Calculated properties

Calculations on RbLiTe (space group P4/nmm) with r2SCAN+rVV10 yield a volume of 31.8 Å³/atom. Calculations on CaLaPt (space group Pnma) with r2SCAN meta-GGA yield an energy of formation of -0.83 eV/atom. With r2SCAN meta-GGA, we obtain for the (010) facet of VMnB$_{3}$ (space group Cmcm) a work function of 3.52 eV. With r2SCAN+U, we obtain for Ruddlesden–Popper Ca$_{3}$Mn$_{2}$O$_{7}$ (space group Cmc2$_{1}$) a shear modulus of 87 GPa and a Young's modulus of 222 GPa. With the RPA on the volume (on r2SCAN's orbitals), we obtain for Mg$_{2}$AlSbN$_{4}$ (space group Pmn2$_{1}$) a volume by the RPA of 12.59 Å³ per atom. Calculations on Rb$_{2}$CuTaSe$_{4}$ (space group Fddd) with HSE06 with spin-orbit coupling yield a theoretical band gap of 2.86 eV. With r2SCAN meta-GGA, we obtain for Ba3SrN2F2 (space group R3m) a volume of 21.9 Å³/atom. With PBEsol+DMFT at 600 K with a fixed double counting, paramagnetic, we obtain for TiW$_{7}$ (space group Im-3m) a paramagnet's gap by DMFT of 0.0 eV, a mass enhancement by DMFT of 1.01, an electronic heat capacity coefficient γ by DMFT, per formula unit of 6.1 mJ/(mol K²), an instantaneous local moment by DMFT of 1.58 μB and a lasting local moment by DMFT of 0.03 μB. With r2SCAN meta-GGA, we obtain for CaY$_{6}$Si$_{2}$S$_{14}$ (space group P3) an energy of formation of -1.95 eV/atom. As measured, Rb2LiAsO4 (Cmc21) has a volume of 16.88 Å³/atom (diffraction). Calculations on Rb$_{2}$LiAsO$_{4}$ (space group Cmc2$_{1}$) with r2SCAN meta-GGA yield a volume of 16.7 Å³/atom. With r2SCAN+rVV10, we obtain for Ca$_{5}$P$_{8}$ (space group C2/m) a shear modulus of 43 GPa and a Young's modulus of 103 GPa. Calculations on the (201) facet of V$_{5}$Pt (space group C2/m) with r2SCAN meta-GGA yield a surface energy of 2.80 J/m2. Calculations on Fe$_{3}$GaSi$_{2}$ (space group P2$_{1}$2$_{1}$2$_{1}$) with r2SCAN meta-GGA yield a net moment of 0.74 μB/atom. With r2SCAN meta-GGA, we obtain for the (116) facet of TiMn$_{2}$Ga$_{5}$ (space group I4/mmm) a surface energy of 1.20 J/m2. With r2SCAN meta-GGA, we obtain for Mn$_{2}$GaGe (space group I4mm) a volume of 15.7 Å³/atom. Calculations on Sr3MgO4 (space group Amm2) with r2SCAN meta-GGA yield a volume of 16.1 Å³/atom. With the RPA on formation and cohesion (on r2SCAN's orbitals), we obtain for Al$_{2}$SnO$_{5}$ (space group Cmcm) a cohesive energy by the RPA of 5.52 eV per atom. Calculations on Zr$_{3}$N (space group P6$_{3}$22) with r2SCAN meta-GGA yield an energy of formation of -1.04 eV/atom. With r2SCAN+DMFT at 600 K, we obtain for Nb4O5 (space group P42/nmc) a magnetic ions' share of the states at the poorer edge of the gap by DMFT, taken as 0 if there is no gap or a wide band sets it of 0.00 %. With AFQMC on cohesion (with the RPA's size correction), we obtain for cubic Ca$_{3}$AsN a cohesive energy by AFQMC of 3.82 eV per atom and a share of the cohesive energy that comes from correlation of 43 %. With r2SCAN meta-GGA, we obtain for Ni$_{3}$PdSi$_{4}$ (space group P2$_{1}$/m) a volume of 12.7 Å³/atom. Calculations on Ti$_{8}$C$_{3}$N$_{4}$ (space group C2/m) with r2SCAN meta-GGA yield a bulk modulus of 256 GPa. In experiments on CoSn3 (phase not stated), the Young's modulus is 98 GPa. With r2SCAN+rVV10, we obtain for alpha-CoSn$_{3}$ a shear modulus of 50.5 GPa and a Young's modulus of 121 GPa. With G0W0 from r2SCAN, we obtain for BaS$_{4}$O$_{13}$ (space group C2/c) a least direct gap by G0W0 from r2SCAN of 9.09 eV and an excess of the least direct gap over the band gap by G0W0 from r2SCAN of 0.00 eV. With r2SCAN meta-GGA, we obtain for MgTi$_{4}$N$_{5}$ (space group C2/m) a density of 4.98 g/cm³, an energy above competing phases of 5 meV/atom, a cohesive energy of 6.24 eV/atom and a states at Fermi level of 0.36 per eV per atom. Calculations on Sr$_{3}$Ni$_{7}$N$_{4}$ (space group Immm) with r2SCAN meta-GGA yield a bulk modulus of 108 GPa. Calculations on LiMgAl$_{2}$ (space group Fm-3m) with r2SCAN meta-GGA yield an energy of formation of 0.02 eV/atom. Measurements on CaAl2O4 (orthorhombic) find a density of 2.98 g/cm³ (single crystal). Calculations on CaAl2O4 (space group P21/m) with r2SCAN+rVV10 yield a density of 3.66 g/cm³, an energy above competing phases of -16 meV/atom and a cohesive energy of 6.40 eV/atom. With r2SCAN meta-GGA, we obtain for Li$_{2}$Sr$_{3}$Sc$_{2}$O$_{5}$S$_{2}$ (space group I4/mmm) a net moment of 0.00 μB/atom. With r2SCAN meta-GGA, we obtain for InGeTe (space group R-3m) a density of 5.41 g/cm³, an energy above competing phases of 40 meV/atom, a cohesive energy of 3.13 eV/atom and a states at Fermi level of 0.01 per eV per atom. Calculations on Gd$_{12}$Co$_{6}$Pb (space group Im-3) with r2SCAN meta-GGA yield a density of 8.56 g/cm³, an energy above competing phases of 8 meV/atom, a cohesive energy of 4.33 eV/atom and a states at Fermi level of 0.44 per eV per atom. Calculations on the (21-31) facet of Y$_{10}$NiAl$_{3}$ (space group P6$_{3}$/mmc) with r2SCAN meta-GGA (remark: perhaps lowered by a distortion) yield a surface energy of 1.17 J/m2.